rubidium manganese fluoride (Rb2MnF5) in #123 by r2SCAN+U → formation energy -3.00 eV atom⁻¹
VCoOsBe in F-43m by r2SCAN meta-GGA → formation energy -0.29 eV atom⁻¹
lithium tin oxide (Li4Sn3O8) in #12 by r2SCAN meta-GGA → formation energy -1.94 eV atom⁻¹
palladium platinum sulfide (Pd2PtS6) in #14, no spin by r2SCAN+rVV10 → formation energy -0.35 eV atom⁻¹
I2O5 in #43 by r2SCAN+rVV10 → formation energy -0.21 eV atom⁻¹ [experiment: I2O5 (P21/c): formation enthalpy -158.1 kJ/mol]
RbTl(SO4)2 in R32 by r2SCAN meta-GGA → formation energy -1.50 eV atom⁻¹
La2TaSbO8 in #2 by HSE06 hybrid DFT → formation energy -2.79 eV atom⁻¹
cesium nickel gallium oxide (Cs2NiGaO4) in #82 by r2SCAN+U → formation energy -1.58 eV atom⁻¹
zinc-blende MnTe by r2SCAN+rVV10 → formation energy -0.54 eV atom⁻¹ [experiment: MnTe (P63/mmc): formation enthalpy -26.6 kcal/mol (298 K, calorimetry)]
FeO in P-1 by r2SCAN+U → formation energy -1.42 eV atom⁻¹ [experiment: FeO (Fm-3m): formation enthalpy -266.52 kJ/mol (298 K)]
CsAsF4 in #4 by r2SCAN meta-GGA → formation energy -2.58 eV atom⁻¹
aluminum vanadium oxide (AlVO4) in #74, no spin by r2SCAN+U → formation energy -2.74 eV atom⁻¹
rubidium sulfide (Rb2S2) in #189 by r2SCAN+rVV10 → formation energy -1.10 eV atom⁻¹
sodium chloride (NaCl) in #140 by r2SCAN meta-GGA → formation energy -2.02 eV atom⁻¹ [experiment: NaCl (phase not stated): formation enthalpy -411 kJ/mol, or -2.13 eV/atom (from Born-Haber cycle sum)]
ThOCl2 in P63/mmc by rev-vdW-DF2 → formation energy -3.01 eV atom⁻¹ [experiment: ThOCl2 (orthorhombic, Pbam): formation enthalpy -1237.2 kJ/mol, or -3.2057 eV/atom (298 K)]
gallium zirconium nitride (Ga2Zr5N3) in #166 by DFT (PBE) → formation energy -1.27 eV atom⁻¹